Task: estimate the MACE-MPA-0 (machine-learned potential) result for ZrCoGe2 in P4/nmm (remark: without LO-TO splitting).
Answer: highest-frequency Γ mode without LO–TO splitting 294 1/cm

Q: What does PET-OMat-S (machine-learned potential) give for CGe11Si2 in R3m?
A: The lowest zone-centre optic mode frequency (negative when imaginary) is 38.18 1/cm.

Q: What does DFT (PBEsol) give for Fe6GaGe2 in P-62m?
A: The V/N is 11.9 Å³ per atom.

Task: estimate the HSE12s result for ZrTiSnS6 in R3 ((0001) biaxial strain, ε = +2%).
Answer: calculated smallest valence-to-conduction band gap at the same k-point 1.740 eV

Task: estimate the DFT (PBEsol) result for Mg7CdSi4 in P-43m.
Answer: V/N 21.0 Å³ per atom

Task: estimate the DFT (PBEsol) result for FeCoPtNi in Pmmm.
Answer: net magnetic moment μ 1.39 μ_B/atom
As measured, Fe0.25Co0.25Ni0.25Pt0.25 (alloy, Fm-3m) has a saturation moment per atom of 1.456 μB (50 K, isothermal magnetization curve).

Q: What does DFT-LDA give for Ba4SbAsBr2 in I-4m2?
A: The formation energy is -1.81 eV per atom.

Task: estimate the BEEF-vdW result for Mg2AgAlTe4 in I-42m.
Answer: V/N 33.5 Å³ per atom

Q: What does r2SCAN meta-GGA give for La2InGaC2O2 in P3m1?
A: The V/N is 16.7 Å³ per atom.

Task: estimate the r2SCAN meta-GGA result for RbMgCrBr6 in P312.
Answer: hole eff. mass (directional harmonic avg.) 3.528 mₑ and maximum local spin moment 3.040 μB

Q: What does HSE06 hybrid DFT give for Cu2Ga4AsPSe4 in C222?
A: The calculated band-gap energy is 1.10 eV.

Task: estimate the HSE12s result for MnNbZn6 in P4/mmm.
Answer: calculated band-gap energy 0.00 eV

Q: What does HSE12s give for a freestanding sheet of Mo2S2SeTe (biaxial in-plane strain ε = +2.4%) (remark: doubtful)?
A: The CBM depth below vacuum is 4.67 eV.

Q: What does DFT (PBEsol) give for Hf2PdZn in Fm-3m?
A: The density of states N(E) averaged over approximately EF ± 0.2 eV is 1.235 states/eV per atom and the avg. Fermi velocity vF is 3.093 10⁵ m/s.

Task: estimate the mBJ result for ordered AlP0.5As0.5 in Pmn21 (-1.2% [010] uniaxial strain).
Answer: me* 0.36 mₑ

Task: estimate the HSE06+D3(BJ) result for C20H10I8O4 in P-1.
Answer: calculated band-gap energy 2.79 eV